{"compound": "cubic U3Ni20B6", "space_group": "Fm-3m", "method": "r2SCAN", "remark": "the magnetic order is undecided", "magnetic moment [μB per atom]": 0.13}
{"compound": "MnCoNi2B4", "space_group": "Pmm2", "method": "r2SCAN", "largest atomic moment [μB]": 2.15, "magnetisation [T]": 0.43, "size of the spin polarisation at Fermi level [%]": 9, "lead of parallel spins over the best other order [meV per magnetic atom]": 5}
{"compound": "tetragonal LiPb2F5", "space_group": "I4_1/a", "method": "HSE06", "calculated least direct gap [eV]": 5.62}
{"compound": "orthorhombic K2PdAs2(010) surface", "space_group": "Cmcm", "method": "HSE06, with the vacuum from r2SCAN", "ionisation energy by HSE06 [eV]": 2.45, "electron affinity by HSE06 [eV]": 0.84}
{"compound": "Sr2ClF3", "space_group": "P-3m1", "method": "DD-r2SCANH with spin-orbit coupling", "excess of the least direct gap over the band gap by DD-r2SCANH [eV]": 0.00}
{"compound": "Co2O3", "space_group": "C2/m", "system": "element: Co", "method": "PBEsol+U+V", "mean U by linear response [eV]": 6.96, "mean V to the ligands by linear response [eV]": 1.15, "d share of the valence-band top by PBEsol+U+V [%]": 9}
{"compound": "cubic Mn3IrSi", "space_group": "P2_13", "system": "no spin", "method": "PBE", "density [g/cm³]": 10.55, "cohesive energy [eV/atom]": 4.79, "states at Fermi level [per eV per atom]": 2.13}
{"compound": "monoclinic CsCuCl3", "space_group": "P2_1/c", "method": "r2SCAN+rVV10", "calculated least direct gap [eV]": 1.35, "experiment": "CsCuCl3 (hexagonal, P6122): optical gap 2.2 eV (film, 298 K, direct, UV-Vis Tauc plot)"}
{"compound": "tetragonal SrTcCoSi2", "space_group": "P4/nmm", "method": "r2SCAN", "remark": "the magnetic order is undecided", "magnetic moment [μB per atom]": 0.10}
{"compound": "hexagonal TiCoP", "space_group": "P-62m", "method": "r2SCAN", "magnetic moment [μB per atom]": 0.18}
{"compound": "In2Po2Te", "space_group": "Imm2", "method": "r2SCAN+rVV10", "calculated band gap [eV]": 0.23}
{"compound": "orthorhombic BaCaPb", "space_group": "Pnma", "method": "r2SCAN", "density [g/cm³]": 5.47, "energy above competing phases [meV/atom]": -54, "cohesive energy [eV/atom]": 3.10}
{"compound": "U3Fe2C5", "space_group": "I4/mmm", "method": "r2SCAN", "magnetic moment [μB per atom]": 0.12}
{"compound": "vacancy-ordered double perovskite Cs2PbCl6", "method": "r2SCAN+U", "magnetic moment [μB per atom]": 0.00}
{"compound": "BaNi2V2O8", "space_group": "R-3", "method": "r2SCAN+rVV10", "largest atomic moment [μB]": 1.59, "magnetisation [T]": 0.00, "lead of parallel spins over the best other order [meV per magnetic atom]": -46, "experiment": "ordered moment 1.55 μB (for Ni, 8 K, neutron powder diffraction)"}
{"compound": "tetragonal Ca2Mn5Ge3", "space_group": "I4/mmm", "method": "r2SCAN", "formation energy [eV per atom]": -0.37}